Calculations on Na₄In₂Te₃ (sodium indium telluride) in R-3m, rhombohedral with DFT-HSE06 yield a computed least direct gap of 1.62 eV and a computed band gap with spin-orbit coupling of 1.48 eV. With r2SCAN+rVV10, we obtain for the (0001) surface of AlSi3C3NF in P-3m1 a semilocal electron affinity of 8.44 eV and a semilocal ionisation energy of 9.62 eV. Calculations on Hf₁₀Ge₇ (hafnium germanide) in P-31m, trigonal with DFT-r2SCAN yield a volume of 18.7 Å³ per atom. Calculations on a F-on-N substitution in Be₃Al₄N₆ (beryllium aluminum nitride) in P6₃/mmc, hexagonal with r2SCAN, against HSE06's band edges yield a defect's donor level, below the conduction-band bottom of 1.18 eV and a depth of F's deepest level of 1.18 eV. With DFT-r2SCAN, we obtain for Ta₅W₂C₅ (tantalum tungsten carbide) in I4/mmm, tetragonal a bulk modulus of 324 GPa. With DFT-r2SCAN, we obtain for Bi₂Br₁₀CaCdI₂Mg in C2, monoclinic an energy of formation of -1.23 eV per atom. With DFT-HSE06, we obtain for Cs₃Ga₁₃As₁₀ (cesium gallium arsenide) in Pm-3, cubic a computed least direct gap of 0.25 eV. With r2SCAN+rVV10, we obtain for the (010) facet of Pr₃RhTe₄ (praseodymium rhodium telluride) in Cc, monoclinic a surface energy of 0.89 J/m². With DFT-r2SCAN, we obtain for Co₇Si₁₈ (cobalt silicide) in C2/m, monoclinic a bulk modulus of 170 GPa. Calculations on AgB₁₆Bi₈O₄₈Sc₇ in P-1, triclinic with r2SCANh yield a computed band gap of 1.55 eV. Calculations on Ca₂O₅SiSr in P2₁/c, monoclinic with RPBE (remark: +5.35 eV on another face) yield an adsorption energy of C by RPBE of 4.99 eV. With DFT-r2SCAN, we obtain for CaPb₃Ru₄O₁₄ (calcium lead ruthenium oxide) in R-3m, rhombohedral (remark: the magnetic order is undecided) a net moment of 0.00 μB per atom. With r2SCAN+rVV10, we obtain for Cs₂O (cesium monoxide) in I4/m, tetragonal a volume of 37.4 Å³ per atom. Experimentally, Cs2O (R-3m) has a volume of 33.10 Å³/atom (diffraction). Calculations on Ni₃Cr₂Te₄ (nickel chromium telluride) in P4₂/m, tetragonal with DFT-r2SCAN yield a shear modulus of 19 GPa and a Young's modulus of 52 GPa. Calculations on Tl3YF6 in P21/c with r2SCAN, with faces that a learned potential relaxed and DFT didn't yield a formation energy of a 5 nm particle, from slabs that a learned potential relaxed and DFT didn't of -2.847 eV per atom. With DFT-r2SCAN, we obtain for NaGa2HfSiN5 in Pm a bulk modulus of 154 GPa. Calculations on B20-type manganese monogermanide with DFT-r2SCAN yield a shear modulus of 58 GPa and a Young's modulus of 138 GPa. Calculations on the (0001) facet of TlIn₇N₈ (thallium indium nitride) in P3m1, trigonal with r2SCAN+rVV10 yield a surface energy of 1.95 J/m². With DFT-HSE06, we obtain for Ge₃₁SSi₁₆Sn₁₅Tc in P1, triclinic a computed band gap of 0.40 eV. Calculations on Ca₃Ga₂P₄ (calcium gallium phosphide) in C2/c, monoclinic with DFT-r2SCAN yield a volume of 22.2 Å³ per atom. Calculations on Ca₁₀V₆O₂₅ (calcium vanadium oxide) in P-6, hexagonal with derived from HSE06, and from the study of self-trapping (r2SCAN+rVV10, with the carrier's self-interaction removed) yield a computed band gap less the depth of the self-trapped hole's level of 1.96 eV. Calculations on Na₂Ta₆C₇ (sodium tantalum carbide) in P-3m1, trigonal with DFT-r2SCAN yield an energy of formation of -0.40 eV per atom. Calculations on the (001) surface of HfTi3N4 in I4/mmm with DFT-r2SCAN yield a surface energy of 1.53 J/m². With DFT-r2SCAN, we obtain for GaMoNO₅Sr₂(130) in Cc, monoclinic a surface energy of 0.42 J/m². With DFT-r2SCAN, we obtain for C₃NTa₄ in I4/mmm, tetragonal a net moment of 0.00 μB per atom. With DFT-r2SCAN, we obtain for the (111) facet of Hf₂Os₄AlSb (hafnium osmium aluminum antimonide) in P4/mmm, tetragonal a surface energy of 2.64 J/m². With SCAN (on a learned potential's structures, which DFT didn't relax again where its forces were small, with any size correction from that potential's own relaxations), we obtain for Ca2ZnMnO5 in Ima2 (ion: Cu, by: interstitial, directions: 1) (remark: here with no correction for the supercell's size) a migration barrier for interstitial Cu along the easiest path of 0.45 eV. Calculations on the (102) surface of AgZn2AlTe4 in I-42m with DFT-r2SCAN yield a surface energy of 0.33 J/m². With r2SCAN+rVV10, we obtain for Ga₂AlSe₃ (gallium aluminum selenide) in P-31m, trigonal a computed band gap of 1.43 eV. Calculations on AlGe₂Mg₂P₅ in I-4, tetragonal with DFT-HSE06 yield a computed band gap of 2.15 eV. Calculations on Ta3Nb4B4C4 in Immm with DFT-r2SCAN yield a volume of 10.9 Å³ per atom. Calculations on B₃BrS₄ in P3₁21, trigonal with DFT-r2SCAN yield a volume of 29.9 Å³ per atom.